Computed values

Task: estimate the PBEsol result for FeB-type HfSi in Pnma, no. 62 ((100) in-plane biaxial strain of +2.4%, no out-of-plane cell relaxation).
Answer: density of states within about 0.2 eV of the Fermi level 0.227 states/eV per atom and mean in-plane stress, positive in tension 8.184 GPa

Q: What does PBEsol+SOC give for WMoPt<sub>2</sub> in Pmm2, no. 25?
A: The density of states within about 0.2 eV of the Fermi level is 0.709 states/eV per atom and the mean Fermi velocity is 3.522 10⁵ m/s.

Q: What does PBEsol give for Fe<sub>2</sub>PtNi in Pmmm, no. 47?
A: The density of states within about 0.2 eV of the Fermi level is 0.653 states/eV per atom, the spin polarisation near the Fermi level is -47.66 % and the largest spin moment on one atom is 2.783 μB.

Q: What does PBEsol give for MnFeGaAs in P2<sub>1</sub>, no. 4 (ε<sub>biax</sub> = +2.25% in the (010) plane)?
A: The density of states within about 0.2 eV of the Fermi level is 0.669 states/eV per atom, the spin polarisation near the Fermi level is -57.56 %, the largest spin moment on one atom is 2.032 μB, the energy relative to the unstrained cell is 10.42 meV/atom and the mean in-plane stress, positive in tension is 5.720 GPa.

Task: estimate the SCAN result for B2 NiTi.
Answer: density of states within about 0.2 eV of the Fermi level 1.168 states/eV per atom and mean Fermi velocity 3.736 10⁵ m/s

Q: What does r2SCAN+rVV10 give for HfZrNb2N4 in P2/m?
A: The density of states within about 0.2 eV of the Fermi level is 0.333 states/eV per atom.

Task: estimate the PBE+D3(BJ) result for TiMoSe2S2 in P-6m2.
Answer: density of states within about 0.2 eV of the Fermi level 0.209 states/eV per atom

Q: What does PBE give for CoAl in P6<sub>3</sub>/mmc, no. 194 (at the lattice parameters of CoCu)?
A: The density of states within about 0.2 eV of the Fermi level is 1.000 states/eV per atom, the mean Fermi velocity is 3.305 10⁵ m/s, the spin polarisation near the Fermi level is -9.96 %, the largest spin moment on one atom is 0.089 μB, the Drude plasma energy (mean over directions) is 5.758 eV and the Drude plasma energy (in the basal plane) is 4.372 eV.

Task: estimate the r2SCAN result for HgZnTe<sub>2</sub> in R-3m, no. 166 (at the lattice parameters of PbZnTe<sub>2</sub>).
Answer: density of states within about 0.2 eV of the Fermi level 0.649 states/eV per atom and mean Fermi velocity 5.046 10⁵ m/s

Q: What does PBE give for tetragonal SrRuO<sub>3</sub> in I4/mcm, no. 140 (ε<sub>biax</sub> = -2.4% in the (100) plane)?
A: The density of states within about 0.2 eV of the Fermi level is 0.517 states/eV per atom, the spin polarisation near the Fermi level is -23.54 %, the largest spin moment on one atom is 0.895 μB, the energy relative to the unstrained cell is 13.59 meV/atom and the mean in-plane stress, positive in tension is -7.216 GPa.
When unstrained SrRuO3 (perovskite, Pnma) is measured, the ordered moment is 1.4 μB (for Ru, neutron diffraction).

Q: What does r2SCAN give for Ti4CrAlN2 in P-6m2 (+0.5% uniaxial strain along [0001])?
A: The density of states within about 0.2 eV of the Fermi level is 0.540 states/eV per atom, the spin polarisation near the Fermi level is 13.17 % and the largest spin moment on one atom is 2.920 μB.

Q: What does revTPSS give for TaCrN<sub>2</sub> in P4/mmm, no. 123?
A: The density of states within about 0.2 eV of the Fermi level is 0.448 states/eV per atom, the spin polarisation near the Fermi level is 9.89 % and the largest spin moment on one atom is 2.502 μB.

Q: What does r2SCAN give for V<sub>4</sub>CN<sub>3</sub> in Cmmm, no. 65?
A: The density of states within about 0.2 eV of the Fermi level is 0.745 states/eV per atom.

Task: estimate the PBEsol result for WMo in Cmmm (remark: doubtful: the k-mesh, or the interpolation on it, may be too coarse).
Answer: density of states within about 0.2 eV of the Fermi level 0.558 states/eV per atom

Q: What does WC give for Au in C2/m, no. 12?
A: The density of states within about 0.2 eV of the Fermi level is 0.290 states/eV per atom and the mean Fermi velocity is 12.57 10⁵ m/s.

Task: estimate the revTPSS result for Ag5AuSn2 in Amm2.
Answer: density of states within about 0.2 eV of the Fermi level 0.263 states/eV per atom

Task: estimate the LDA result for MgAg in R-3m, no. 166.
Answer: density of states within about 0.2 eV of the Fermi level 0.303 states/eV per atom and mean Fermi velocity 11.64 10⁵ m/s

Task: estimate the PBE+D3(BJ) result for GaAl<sub>2</sub>PN<sub>4</sub> in Pmm2, no. 25.
Answer: density of states within about 0.2 eV of the Fermi level 0.149 states/eV per atom

Q: What does PBE give for NiSi<sub>2</sub> in P-3m1, no. 164?
A: The density of states within about 0.2 eV of the Fermi level is 0.299 states/eV per atom.

Task: estimate the r2SCAN result for MgLaHg<sub>2</sub> in Fm-3m, no. 225 (+2% uniaxial strain parallel to [110]).
Answer: density of states within about 0.2 eV of the Fermi level 0.441 states/eV per atom and mean Fermi velocity 7.664 10⁵ m/s

Task: estimate the r2SCAN result for TbAs in Fm-3m, no. 225 (remark: doubtful: the cell isn't fully relaxed).
Answer: density of states within about 0.2 eV of the Fermi level 0.060 states/eV per atom, spin polarisation near the Fermi level 62.54 % and largest spin moment on one atom 5.829 μB
As measured, it has an ordered moment of 7.7 μB (powder, for Tb, neutron diffraction).

Q: What does PBEsol give for In<sub>5</sub>N<sub>2</sub>As<sub>3</sub> in R3m, no. 160?
A: The density of states within about 0.2 eV of the Fermi level is 0.151 states/eV per atom.

Q: What does PW91 give for ZrMoN<sub>2</sub> in P-6m2, no. 187?
A: The density of states within about 0.2 eV of the Fermi level is 0.523 states/eV per atom and the mean Fermi velocity is 2.615 10⁵ m/s.

Q: What does LDA give for Fe2CoPt in Pmmm?
A: The density of states within about 0.2 eV of the Fermi level is 1.247 states/eV per atom, the mean Fermi velocity is 2.651 10⁵ m/s, the spin polarisation near the Fermi level is -28.50 % and the largest spin moment on one atom is 2.502 μB.